crystal; space group; case; method; mean atomic volume [Å³/atom]; experimental value
Ca₄HfN₄; P-1; +2% biaxial strain in the (100) plane; PBEsol; 16.9; -
cubic CsPbBr₃; Pm-3m; -2.4% uniaxial strain along [111]; r2SCAN; 41.8; unstrained CsPbBr3 (Pm-3m): volume 40.45 Å³/atom (diffraction)
K₂Fe₄Zn₂O₇; P4₂/mnm; -; PBE+U; 14.2; -
CdZnTe₂; P3m1; -; LDA; 29.6; -
WO₂; P6₃/mmc; -; LDA; 11.2; WO2 (P21/c): volume 11.09 Å³/atom (diffraction)
Na₂InAl; F-43m; -; PBEsol+D3(BJ); 20.9; -
GeSb₂S₄; R3m; at 3 GPa; r²SCAN+rVV10; 21.7; -
Al₂O₃; Pnma; -; MACE-MPA-0 (machine-learned potential); 8.4; Al2O3 (R-3c): volume 8.47 Å³/atom (diffraction)
NaSnN; P6₃mc; -; PET-MAD-S 1.6 (machine-learned potential); 17.6; volume 17.44 Å³/atom (220 K, diffraction)
MnNiAgCd; P4mm; -; PBE; 15.9; -
AuAsSn2O6; Pmm2; -; PBEsol; 14.2; -
SrTi2SnO6; R32; -; SevenNet-l3i5 (machine-learned potential); 12.2; -
Ga₅P₂As₂Sb; R3m; -0.8% biaxial strain in the (10-10) plane; PBE; 23.5; -
Zr₃Ag; Pm-3m; -1.5% biaxial strain in the (001) plane; PBEsol; 20.3; unstrained Zr3Ag (P4/mmm): volume 20.78 Å³/atom (diffraction)
Cu₂Te; C2/c; -; SevenNet-l3i5 (machine-learned potential); 24.8; -
Al₆P₅N; P31m; +2.4% biaxial strain in the (0001) plane; PBE; 19.6; -
MgAl₂O₄; Imma; +2.4% biaxial strain in the (010) plane; PBE; 9.9; unstrained MgAl2O4 (Fd-3m): volume 9.42 Å³/atom (diffraction)
SnCdZn₄O₆; R3; -; CHGNet 0.3.0 (machine-learned potential); 13.9; -
Sc3AlN4; I4/mmm; -; PBEsol; 10.6; -
LiYHfZrO₆; I-4; -; RPBE; 13.3; -
CuGaSTe; I2₁2₁2₁; -2.4% biaxial strain in the (010) plane; PBE; 23.0; -
In6P5As; C222; -; WC; 26.4; -
awaruite (Ni₃Fe); -; +1% biaxial strain in the (001) plane; SevenNet-l3i5 (machine-learned potential); 11.2; unstrained Ni3Fe (Pm-3m): volume 11.14 Å³/atom (diffraction)
AgIn; P-6m2; -; LAK; 22.8; -